Simulation summary

Q: What does vdW-DF-C09 give for MgHfNi4 (space group F-43m, no. 216)?
A: The formation energy is -0.42 eV/atom.

Task: estimate the WC result for Na2In4ICl5 (space group C2/m, no. 12) (remark: doubtful: it includes the strain energy of another functional's geometry).
Answer: formation energy -1.05 eV/atom

Task: estimate the HSE06 result for Ti3In (space group Pm-3n) (remark: doubtful: it includes the strain energy of another functional's geometry).
Answer: formation energy -0.11 eV/atom

Task: estimate the PET-OMat-S (machine-learned potential) result for BaRhCoAs2 (space group I-4m2, no. 119).
Answer: formation energy -0.69 eV/atom

Task: estimate the PBEsol result for BaSrLa2Se6 (space group Cm, no. 8).
Answer: formation energy -1.71 eV/atom

Task: estimate the HSE06 result for ScRhPtZn (space group F-43m).
Answer: formation energy -1.08 eV/atom

Task: estimate the LDA result for Nb2Mo4IrPt (space group Pm, no. 6) (remark: doubtful: it includes the strain energy of another functional's geometry).
Answer: formation energy -0.20 eV/atom

Task: estimate the HSE06 result for Cu2MnGeSe3Te (space group Cm, no. 8).
Answer: formation energy -0.48 eV/atom

As measured, Cu3AsSe4 (I-42m) has a formation enthalpy of -146.3 kJ/mol (powder, 298 K, EMF).
Task: estimate the rMS-RPBEl result for Cu3AsSe4 (space group P-43m, no. 215).
Answer: formation energy -0.05 eV/atom

Q: What does LDA give for Hf3S5Se (space group Cm, no. 8) (remark: doubtful: it includes the strain energy of another functional's geometry)?
A: The formation energy is -1.63 eV/atom.

Task: estimate the PET-MAD-S 1.6 (machine-learned potential) result for YScN2 (space group R3m, no. 160).
Answer: formation energy -2.06 eV/atom

Q: What does optB88-vdW give for LiCuAl2S4 (space group I-4, no. 82)?
A: The formation energy is -1.29 eV/atom.

Task: estimate the LDA result for Bi2O2ClBr (space group P4mm, no. 99) (remark: doubtful: it includes the strain energy of another functional's geometry).
Answer: formation energy -1.50 eV/atom

Task: estimate the PET-OMAD-S (machine-learned potential) result for Sb4AlN5 (space group R3m, no. 160).
Answer: formation energy 0.28 eV/atom

Task: estimate the mBEEF result for ordered Ga0.75Al0.25As (space group Amm2, no. 38).
Answer: formation energy -0.48 eV/atom

Task: estimate the vdW-DF3-opt2 result for In2PbI6 (space group R3, no. 146).
Answer: formation energy -0.81 eV/atom